{"compound": "TiNbSi4", "space_group": "F222", "method": "DFT-PBEsol", "a [Å]": 4.783, "lattice parameter b [Å]": 8.258, "c-axis lattice parameter [Å]": 8.567, "density ρ [g/cm^3]": 4.968, "nearest-neighbor distance averaged over all atoms [Å]": 2.533, "minimum nearest-neighbour distance [Å]": 2.517}
{"compound": "Co3NiB2", "space_group": "Cmmm", "system": "Cu substituting for Co (site 3 of 3), 1 in 18", "method": "DFT-PBEsol", "a [Å]": 4.171, "lattice parameter b [Å]": 6.983, "c-axis lattice parameter [Å]": 6.938, "avg. dopant–NN distance (15 neighbors) [Å]": 2.446, "ΔV/V (per-atom volumes) [%]": 0.235}
{"compound": "Li3Ga2", "space_group": "R-3m", "method": "DFT-PBEsol", "a [Å]": 4.342, "c-axis lattice parameter [Å]": 13.79, "experiment": "a = 4.367, c = 13.896 Å (diffraction)"}
{"compound": "CuCrBr4", "space_group": "P2/m", "method": "rVV10", "a [Å]": 5.989, "lattice parameter b [Å]": 3.726, "c-axis lattice parameter [Å]": 6.685, "density ρ [g/cm^3]": 4.849, "nearest-neighbor distance averaged over all atoms [Å]": 2.572, "cell angle beta (conventional cell) [°]": 92.65}
{"compound": "Ga5AlAs5Sb", "space_group": "P3m1", "method": "DFT-PBEsol", "a [Å]": 4.046, "c-axis lattice parameter [Å]": 20.03}
{"compound": "tetragonal KNbO3", "method": "DFT-PBE", "a [Å]": 3.993, "c-axis lattice parameter [Å]": 4.224, "experiment": "a = 3.996, c = 4.063 Å (diffraction)"}
{"compound": "GeSi5N8", "space_group": "Pm", "system": "S-on-N substitution (S_N) (site 3 of 8), 1/16 substitution", "method": "DFT-PBE", "a [Å]": 7.888, "lattice parameter b [Å]": 3.001, "c-axis lattice parameter [Å]": 7.827, "avg. dopant–NN distance (3 neighbors) [Å]": 2.179, "ΔV/V (per-atom volumes) [%]": 4.913}
{"compound": "sulvanite-type Cu3TaS4", "space_group": "P-43m", "system": "Cl-on-S substitution (Cl_S), 1/16 substitution", "method": "DFT-PBEsol", "a [Å]": 5.426, "avg. dopant–NN distance (4 neighbors) [Å]": 2.641, "ΔV/V (per-atom volumes) [%]": 0.621}
{"compound": "Ge7C", "space_group": "Cm", "system": "Al substituting for Ge (site 6 of 7), 7.14% Al", "method": "DFT-PBEsol", "a [Å]": 12.76, "lattice parameter b [Å]": 3.715, "c-axis lattice parameter [Å]": 6.790, "avg. dopant–NN distance (4 neighbors) [Å]": 2.490, "ΔV/V (per-atom volumes) [%]": 0.013}
{"compound": "GeS", "system": "Te-on-S substitution (Te_S) in a sheet, 1/16 substitution", "method": "DFT-PBEsol", "a [Å]": 3.769, "lattice parameter b [Å]": 4.029, "vertical distance between the top and bottom atoms [Å]": 2.887, "avg. dopant–NN distance (3 neighbors) [Å]": 2.773, "relative change in area per atom [%]": 1.628}
{"compound": "Mg3MnTe4", "space_group": "P-4m2", "method": "DFT (LDA)", "a [Å]": 4.438, "c-axis lattice parameter [Å]": 12.56}
{"compound": "HfPdSi", "space_group": "Pnma", "method": "DFT-PBEsol", "a [Å]": 6.519, "lattice parameter b [Å]": 3.853, "c-axis lattice parameter [Å]": 7.517, "density ρ [g/cm^3]": 11.01, "nearest-neighbor distance averaged over all atoms [Å]": 2.548, "minimum nearest-neighbour distance [Å]": 2.465, "experiment": "a = 6.57, b = 3.874, c = 7.565 Å (diffraction, on the paper's own axes)"}
{"compound": "VPtSe2Te2", "space_group": "Pm", "system": "N-on-Se substitution (N_Se) (next to 2 Pt and 1 V), 1/8 substitution", "method": "PBE+D3(BJ)", "a [Å]": 5.780, "lattice parameter b [Å]": 3.697, "c-axis lattice parameter [Å]": 6.055, "avg. dopant–NN distance (3 neighbors) [Å]": 2.083, "ΔV/V (per-atom volumes) [%]": -1.789}
{"compound": "BaZnAsF", "space_group": "P4/nmm", "system": "Te substituting for As, 12.5% Te", "method": "DFT (r2SCAN)", "a [Å]": 4.323, "c-axis lattice parameter [Å]": 9.369, "avg. dopant–NN distance (4 neighbors) [Å]": 2.833, "ΔV/V (per-atom volumes) [%]": 2.121}
{"compound": "ScInGa2O6", "space_group": "R3", "system": "Zn-on-In substitution (Zn_In), 1/4 substitution", "method": "DFT-PBEsol", "a [Å]": 5.170, "c-axis lattice parameter [Å]": 14.02, "avg. dopant–NN distance (6 neighbors) [Å]": 2.163, "ΔV/V (per-atom volumes) [%]": -0.952}
{"compound": "Ga4TeSe2S", "space_group": "P3m1", "method": "r2SCAN+D3(BJ)", "a [Å]": 3.797, "c-axis lattice parameter [Å]": 16.23}